Task: estimate the r2SCAN+rVV10 result for the (100) surface of ZnIn8Al6SiP16 [P-4] (another cut) (remark: may be polar).
Answer: surface energy 1.04 J/m2

Task: estimate the DFT-r2SCAN result for N₅Tb₄Zr₂ [P-3m1] (remark: 4f moments left out).
Answer: net magnetic moment 0.00 μB/atom

Task: estimate the DFT-HSE06 result for HfNaO₆SrTa [P2₁].
Answer: computed least direct gap 5.10 eV and density 7.33 g/cm³

Task: estimate the DFT-r2SCAN result for FePt2Zn [P4/mmm] (elements: metals).
Answer: energy of the cheapest swap of two unlike atoms 0.21 eV

Q: What does r2SCAN+D4 give for the AlH₃Mo₃N₈OSi₂ (11-22) surface [P3m1] (remark: may be polar)?
A: The surface energy is 2.93 J/m2.

Q: What does DFT-r2SCAN give for beta-MgMoO₄ [C2/m]?
A: The density is 3.82 g/cm³, the energy above competing phases is -45 meV/atom and the cohesive energy is 5.60 eV/atom.

Task: estimate the DFT-r2SCAN result for HfNi₁₅Ti₄ [P6₃/mmc].
Answer: formation energy -0.46 eV/atom

Q: What does DFT-r2SCAN give for Pd₁₆Si₇Zr₆ [Fm-3m]?
A: The shear modulus is 74 GPa and the Young's modulus is 196 GPa.

Task: estimate the r2SCAN+rVV10 result for marcasite CoS₂.
Answer: density 4.77 g/cm³, cohesive energy 4.20 eV/atom and states at Fermi level 0.31 per eV per atom
In the lab, CoS2 (cattierite, Pa-3) shows a density of 4.8213 g/cm³ (X-ray density).

Q: What does r2SCAN+U give for Ca₃MoO₆ [Ia-3]?
A: The computed least direct gap is 3.15 eV.

Q: What does DFT-r2SCAN give for the neutral point defect Vac_Te in Li₂Mg₂SiSr₂Te₃ [P-3m1] (tellurium-rich environment)?
A: The formation energy is 4.36 eV.

Q: What does DFT-r2SCAN give for Sr3SnO5 [Imma]?
A: The volume is 15.8 Å³/atom.

Q: What does DFT (LDA) give for B₂₀Er₃Ho₃Ta₄ [P6/mmm]?
A: The density is 10.66 g/cm³, the energy above competing phases is 2 meV/atom and the states at Fermi level is 0.15 per eV per atom.

Task: estimate the DFT-r2SCAN result for the Ga₆InNi₈Zr (114) surface [P4/mmm] (remark: on (114), C next to Zr, H to Ni and Zr).
Answer: barrier to splitting gaseous CH4 in r2SCAN 0.55 eV, barrier to splitting adsorbed CH4 in r2SCAN 0.86 eV, transition-state energy for splitting CH4 in r2SCAN 0.55 eV and energy of CH4's fragments side by side in r2SCAN -0.16 eV

Q: What does DFT-r2SCAN give for Nb₈O₁₂Rb₃ [I4/mmm]?
A: The formation energy is -2.32 eV/atom.

Task: estimate the DFT-r2SCAN result for the B₂Th (11-22) surface [P6/mmm].
Answer: work function 2.71 eV

Task: estimate the DFT-r2SCAN result for the (103) surface of BaCaPd4Si4 [P4/mmm].
Answer: surface energy 0.89 J/m2

Task: estimate the r2SCAN+U result for Mg₄O₅Ti [C2/m].
Answer: net magnetic moment 0.00 μB/atom

Task: estimate the DFT-PBEsol result for DyRuSi₂ [Cmcm].
Answer: density 7.71 g/cm³, energy above competing phases 70 meV/atom and states at Fermi level 0.45 per eV per atom

Q: What does band alignment (HSE06, as a correction to r2SCAN) give for the La₂MoO₆ (101) surface [I-42m] (remark: about 0.5 eV more on a face of like energy)?
A: The barrier for holes from GaN by HSE06 is 0.32 eV and the limiting barrier from GaN by HSE06 at the most stable face is 0.32 eV.

Task: estimate the DFT-r2SCAN result for the (001) surface of MnPd3Cd2 [P2/m].
Answer: adsorption energy of whole H2S in r2SCAN -0.25 eV

Q: What does DFT-r2SCAN give for cation-ordered rock-salt Li₃NbO₄?
A: The volume is 9.2 Å³/atom.
In experiments on it, the volume is 9.30 Å³/atom (295 K, diffraction).

Q: What does r2SCAN+rVV10 give for the FLaMgO₄Si (100) surface [C2/c]?
A: The ionization energy is 6.62 eV.

Q: What does DFT-r2SCAN give for Be₈Cu₇Ni₂Sn [P4/nmm]?
A: The volume is 10.6 Å³/atom.